Calculated properties

## W<sub>2</sub>MoCrC<sub>4</sub> (Pmm2, no. 25), Re atom occupying a W lattice site (site 1 of 2), 12.5% Re-doped
r2SCAN results
length of lattice vector a: 2.876 Å
cell length b: 5.563 Å
unit-cell parameter c: 4.960 Å
avg. dopant–NN distance (6 neighbors): 2.181 Å
relative variation of the volume per atom: -0.364 %

## Al<sub>2</sub>NP (R-3m, no. 166), neutral vacant Al site, 28-site supercell
PBEsol results
average nearest-neighbor outward relaxation at the defect site: -0.066 Å
maximum displacement of a host atom from its unrelaxed position: 0.784 Å

## CsI<sub>3</sub> (cesium triiodide) (Pnma, no. 62), (001) slab, film 15.7 angstroms in thickness
MS2 results
calculated minimum direct energy gap: 2.310 eV
measured: bulk CsI3 (Pnma): band gap = 1.79 eV (single crystal)

## FeSi-type RuSi (P213), (001) surface, 4.7 Å film
PBEsol results
surface energy per unit area: 2.3 J/m^2

## GaAl<sub>2</sub>P<sub>3</sub>, thin (010)-oriented layer, approximately 12 Å thick, {110} in cubic notation
HSE06@PBE results
electron affinity: 4.1 eV

## AlB2-type chromium diboride (P6/mmm, no. 191)
PBE results
electronic density of states near the Fermi level (within about 0.4 eV): 0.663 states/eV per atom
maximum local spin moment: 1.314 μB
measured: ordered moment = 0.5 μB (hexagonal C32 (AlB2-type), single crystal, for Cr, neutron scattering)

## delafossite silver aluminate (R-3m, no. 166), Mg atom occupying an Al lattice site, 1 in every 7 substituted
PBE results
energy of substitution: 2.3 eV

## ordered HfSnSe<sub>1.5</sub>S<sub>2.5</sub> (Cm, no. 8), two-dimensional crystal, 2 ML
PBE results
remark: doubtful
E<sub>vac</sub> − E<sub>F</sub>: 6.3 eV